GGA-PBEsol predicts that thortveitite-type Sc2Ge2O7 in C2/m has a formation energy of -2.64 eV per atom.
HSE predicts that CaAuMnSi2 in I-4m2 has a formation energy of -0.47 eV per atom.
r²SCAN gives the molybdenum carbide Mo₃C₂ in R3̄c, No. 167 a volume of 11.7 Å³ per atom.
PET-MAD-S 1.6 (machine-learned potential) gives Ta2Nb in I4/mmm a volume of 18.2 Å³ per atom.
PET-OMat-S (machine-learned potential) predicts that SrAuAg in P-6m2 has an elastic constant C44 of 18.61 GPa, a Poisson's ratio (Hill average) of 0.342, a longitudinal speed of sound in a polycrystal of 2.792 km/s, a transverse speed of sound in a polycrystal of 1.368 km/s and an elastic Debye temperature of 152.9 K.
SOGGA gives ZrPt₂Zn intermetallic in Fm3̄m, No. 225 a volume of 16.1 Å³ per atom.
GGA-PBEsol gives the sodium sulfide NaS in P6̄m2, No. 187 a volume of 22.1 Å³ per atom. Experiment gives NaS (R-3m) a volume of 26.23 Å³/atom (diffraction).
r²SCAN gives B4 MgS a computed band gap of 4.16 eV.